DFT results

orthorhombic Ti$_{4}$PdAg in #65 was studied in PBEsol, where its V/N equals 16 Å³/atom.

Within PBEsol, YAlSi in I41md is found to have a V/N of 20 Å³/atom. When YAlSi (Cmcm) is measured, the volume is 19.57 Å³/atom (diffraction).

Within r²SCAN+D3(BJ)-ATM, rhombohedral CdInPS in #160 is found to have a V/N of 25 Å³/atom.

HgZnS2 in I-42d (at 4.5 GPa) was studied in PBEsol, where its V/N equals 21 Å³/atom.

ScAgCuIn in F-43m was studied in SevenNet-l3i5 (machine-learned potential), where its V/N equals 18 Å³/atom.

Within LDA, orthorhombic NiZnGa in #38 is found to have a V/N of 14 Å³/atom.

Within PET-MAD-S 1.6 (machine-learned potential), InGa3As2P2 in Amm2 is found to have a V/N of 23 Å³/atom.

Within PBEsol, trigonal In$_{2}$NP in #156 (external pressure of 0.5 GPa) is found to have a V/N of 20 Å³/atom.

tetragonal Zn$_{3}$InO$_{4}$ in #121 was studied in r²SCAN, where its V/N equals 13 Å³/atom.

Within PBEsol, tetragonal Al$_{2}$Te$_{5}$ in #87 is found to have a V/N of 30 Å³/atom.

Within PBEsol, orthorhombic MoNi in #51 is found to have a V/N of 13 Å³/atom.

Cu2Sb-type MnAlGe in P4/nmm was studied in HSE12 (remark: doubtful), where its V/N equals 17 Å³/atom. In experiments on it, the volume is 15.15 Å³/atom (diffraction).

Within PBEsol, monoclinic Zr$_{3}$Ir$_{6}$FeCo$_{2}$ in #12 (remark: not the ground state) is found to have a V/N of 14 Å³/atom.

Within SevenNet-0 (machine-learned potential), triclinic Al$_{2}$Si$_{2}$S$_{3}$O$_{3}$ in #1 is found to have a V/N of 15 Å³/atom.

Within HISS, monoclinic ordered Zn$_{0.5}$Hg$_{0.5}$Se$_{0.5}$Te$_{0.5}$ in #8 is found to have a V/N of 29 Å³/atom.

rhombohedral Nb$_{2}$AuC in #166 ((10$\bar{1}$0) biaxial strain, ε = +1%) was studied in MACE-MPA-0 (machine-learned potential), where its V/N equals 15 Å³/atom.

tetragonal ordered Sc$_{0.25}$In$_{0.25}$Ga$_{0.5}$N in #82 was studied in r²SCAN, where its V/N equals 13 Å³/atom.

Within PBEsol, orthorhombic ordered Ga$_{0.25}$Al$_{0.75}$As$_{0.25}$Sb$_{0.75}$ in #38 is found to have a V/N of 27 Å³/atom.

Within PBEsol, triclinic Ag$_{2}$HgBr$_{2}$I$_{2}$ in #1 is found to have a V/N of 33 Å³/atom.

monoclinic Rb$_{2}$TlInO$_{4}$ in #10 ((010) biaxial strain, ε = -1%) was studied in r²SCAN, where its V/N equals 16 Å³/atom.

Within MS2, tetragonal TiGe in #123 is found to have a V/N of 16 Å³/atom.

tetragonal Ta$_{3}$AuZn$_{2}$ in #123 was studied in HSE06, where its V/N equals 16 Å³/atom.

Within r²SCAN, Sc2AlHg in Fm-3m is found to have a V/N of 21 Å³/atom.

Within PBEsol, GaAlB2N4 in R3m (+1% biaxial strain in the (0001) plane) is found to have a V/N of 8 Å³/atom.